Calculated properties

Crystal  Symmetry  Case  experiment  Method  Remark  E_f [eV atom⁻¹]
c-Na₃SbS₄  -  -  -  r2SCAN meta-GGA  -  -0.95
Au₃CuBi₂In₂Sn  #156  -  -  PET-OMAD-S (machine-learned potential)  -  -0.05
TaNb2Ge6  C222  -  -  PET-MAD-S 1.6 (machine-learned potential)  -  -0.28
Co₃Ge₂SeS  #160  -  -  DFT (PBE)  doubtful: it includes the strain energy of another functional's geometry  -0.16
GeSi₂C₂Sn  #156  -  -  PET-OMat-S (machine-learned potential)  -  0.46
Ti₃Nb₂CN₄  #8  -  -  r2SCAN meta-GGA  -  -1.51
ordered Al₀.₅Ga₀.₅Sb  #21  -  -  r2SCAN meta-GGA  doubtful: it includes the strain energy of another functional's geometry  0.09
Sb₆SSe₂Te₆  #8  freestanding sheet, 1 layer  -  PBE+D3(BJ)  -  -0.08
1T-RhTe₂  #164  -  -  DFT (PBEsol)  -  -0.42
SbAs₃P₄  #1  -  -  PET-MAD-S 1.6+D3(BJ) (machine-learned potential)  doubtful: it relaxed to a cell whose proportions differ from the given one's by over 8%  0.06
ordered Rb₀.₅K₀.₅H  #166  -  -  r2SCAN meta-GGA  doubtful: it includes the strain energy of another functional's geometry  -0.27
WMoSi4  C2/m  -  -  PET-OMAD-S (machine-learned potential)  -  -0.52
InGaS2  P3m1  -  -  r2SCAN+D3(BJ)  doubtful: it includes the strain energy of another functional's geometry  -0.75
GaSb  I-4m2  -  GaSb (F-43m): formation enthalpy -41.8 kJ/mol (298 K)  DFT-LDA  doubtful: it includes the strain energy of another functional's geometry  0.03
CoTi  #221  -  formation enthalpy -82.6 kJ/mol (298 K, direct synthesis calorimetry)  DFT (PBEsol)  doubtful  -0.38
SnPtSSe3  C2/m  -  -  rev-vdW-DF2  -  -0.39
ordered Cd₀.₄Zn₀.₆S  #160  -  -  PBE+D3(BJ)  doubtful: it includes the strain energy of another functional's geometry  -0.76
HfZrCN  P21/m  -  -  DFT (PBEsol)  -  -1.52
ZnBi₂Se₄  #166  freestanding sheet, 1 layer  -  PET-OMAD-S+D3(BJ) (machine-learned potential)  -  -0.31
Ni₂Cu₅  #12  -  -  DFT (PBE)  -  0.01
FeB  #63  -  FeB (Pnma): formation enthalpy -17 kcal/mol (298 K)  r2SCAN meta-GGA  doubtful: it includes the strain energy of another functional's geometry  -0.26
VPtNi  #44  -  -  DFT (PBEsol)  doubtful: it includes the strain energy of another functional's geometry  -0.44
TiMoN  #109  -  -  DFT (PBEsol)  -  -0.98
SnHf₃O₈  #156  -  -  MS2  doubtful: it includes the strain energy of another functional's geometry  -2.89
Sn₂GeSe₆  #12  -  -  PBE+D3  doubtful: it includes the strain energy of another functional's geometry  -0.27
1T'-MoTe₂  -  freestanding sheet, 1 layer  -  DFT-LDA  doubtful: it includes the strain energy of another functional's geometry  -0.22
Sn₃PbF₈  #221  -  -  DFT (PBE)  doubtful: it includes the strain energy of another functional's geometry  -2.21
Sc4AlN5  C2/m  -  -  r2SCAN meta-GGA  -  -1.97
marcasite-type RuSb₂  -  -  formation enthalpy -50.39 kJ/mol (powder, high-temperature direct synthesis calorimetry)  DFT (PBEsol)  -  -0.26
GaAlO₃  #9  -  -  SevenNet-0+D3(BJ) (machine-learned potential)  -  -2.43
W2Se3S  Cm  -  -  r2SCAN meta-GGA  doubtful: it includes the strain energy of another functional's geometry  -0.67
Sr₄MoRuO₈  #65  -  -  DFT (PBE)  -  -2.36